First-principles data

| compound | space group | system | theory | remark | result | experiment |
|---|---|---|---|---|---|---|
| intermetallic W2Ga3 | No. 83 | - | GGA-PBEsol | - | density of states N(E) averaged over approximately EF ± 0.2 eV 0.480 states/eV per atom | - |
| intermetallic NiIn3 | No. 221 | - | LDA | - | density of states N(E) averaged over approximately EF ± 0.2 eV 0.467 states/eV per atom; ⟨vF⟩ 8.946 10⁵ m/s; relative total energy (Immm phase taken as zero) 272.2 meV/atom | - |
| intermetallic Ni2In3 | No. 164 | under 8 GPa | GGA-PBEsol | - | volume change -6.003 % | - |
| magnesium zinc oxide MgZn3O4 | No. 6 | - | PBE+D3 | - | electron band mass 0.21 m_e | - |
| MoSiC2 | No. 156 | +3% isotropic strain within the (11-20) plane | LDA | - | computed band gap 0.00 eV | - |
| L21 Ni2ZnGe | - | under 3 GPa | GGA-PBEsol | - | length of lattice vector a 5.689 Å; calculated density 9.214 g/cm³; mean nearest-neighbour (NN) spacing 2.463 Å | - |
| Si3P4 | No. 173 | - | LDA | - | computed band gap 0.17 eV | - |
| Cd2Mn2SeTe3 | No. 156 | - | SevenNet-l3i5 (machine-learned potential) | - | shear modulus (VRH average) 10.38 GPa; Hill-averaged Young's modulus 29.06 GPa; single-crystal elastic constant C11 65.27 GPa; single-crystal elastic constant C12 40.67 GPa; single-crystal elastic constant C13 37.84 GPa; single-crystal elastic constant C33 73.03 GPa | - |
| zinc-blende aluminum monophosphide | - | - | GGA-PBE | - | electron band mass 0.33 m_e | - |
| GeWO5 | No. 38 | - | GGA-PBE | - | formation energy from the elements -1.70 eV/atom | - |
| Ta3VO10 | Pm | -0.8% biaxial strain in the (001) plane | r²SCAN | - | computed minimum direct band gap 1.886 eV | - |
| intermetallic Zr3Mn3Sn2 | No. 187 | same cell size and shape as Ti3Mn3Sn2 | GGA-PBE | - | mean nearest-neighbour (NN) spacing 2.766 Å; mean bond length between the Zr site and its 12 nearest neighbours 2.837 Å | - |
| zirconium orthogermanate | No. 119 | +3% isotropic strain within the (110) plane | LDA | - | static dielectric constant 12.3 | - |
| NiCo2AgAl2 | P-4m2 | - | EAM (force field) | doubtful: it relaxed to a cell whose proportions differ from the given one's by over 8% | single-crystal elastic constant C44 29.89 GPa | - |
| HScO2 | No. 205 | - | PET-OMat-S+D3(BJ) (machine-learned potential) | - | bulk modulus K 172 GPa | HScO2 (Pnma): bulk modulus = 101 GPa (powder, in situ X-ray diffraction to 4.12 GPa) |
| cubic neodymium cobalt oxide | - | - | GGA-PBE | - | length of lattice vector a 3.789 Å; calculated density 7.667 g/cm³; mean nearest-neighbour (NN) spacing 2.052 Å | a = 3.777 Å (perovskite); NdCoO3 (perovskite, Pnma): density = 7.738 g/cm³ (from unit-cell volume) |
| Ge4SSe3 | Pm | -2.4% biaxial strain in the (001) plane | GLLB-SC | - | computed minimum direct band gap 1.058 eV | - |
| InGa2AlO6 | R3 | +3% biaxial strain in the (0001) plane | SevenNet-0 (machine-learned potential) | - | volume per atom 10.8 Å³ per atom | - |
| EuGeN2 | No. 156 | - | GGA-PBEsol | - | ⟨vF⟩ 0.946 10⁵ m/s; maximum local spin moment 6.379 μB | - |
| hafnium nickel silicide HfNiSi | No. 216 | - | r²SCAN | - | electron band mass 0.64 m_e | - |
| Fe8Co7Ni | P4/mmm | - | r²SCAN | doubtful: it includes the strain energy of another functional's geometry | formation energy from the elements -0.19 eV/atom | - |
| Mg2CdZnO4 | P4mm | +0.8% uniaxial strain along [110] | PW91 | - | strain energy 0.346 meV/atom; longitudinal stress in uniaxial tension (+) or compression (−) 1.268 GPa | - |
| Li2O | Fm-3m | - | GGA-PBE | without LO-TO splitting | highest Γ-point phonon frequency 522 cm-1 | highest zone-centre phonon = 520 cm⁻¹ (antifluorite, powder, Raman spectroscopy) |
| Ti2HfCN2 | No. 156 | +1% uniaxial deformation along [0001] | GGA-PBE | - | density of states N(E) averaged over approximately EF ± 0.4 eV 0.345 states/eV per atom; strain energy 1.364 meV/atom; longitudinal stress in uniaxial tension (+) or compression (−) 3.965 GPa | - |